Neutral V_{Cl} in YH2Cl [#191] (cell size N_atoms = 32) was studied in HSE06, where its calculated largest energy gap near the Fermi level equals 1.083 eV and its calculated energy gap between occupied and unoccupied states equals 0.000 eV.

Within r²SCAN+rVV10, As_{Sn} (site 1 of 2) in Sn3Si5 [#121] (1/15 substitution) is found to have a calculated largest energy gap near the Fermi level of 0.667 eV and a calculated energy gap between occupied and unoccupied states of 0.000 eV.

aluminium oxide [#8] was studied in evGW0@r²SCAN, where its calculated largest energy gap near the Fermi level equals 7.647 eV and its calculated energy gap between occupied and unoccupied states equals 7.647 eV. Experimentally, Al2O3 (R-3c) has a band gap of 9.0 eV.

Within MS-B86bl, NaCu2H2Se2O10 [#12] is found to have a calculated largest energy gap near the Fermi level of 1.375 eV and a calculated energy gap between occupied and unoccupied states of 0.000 eV.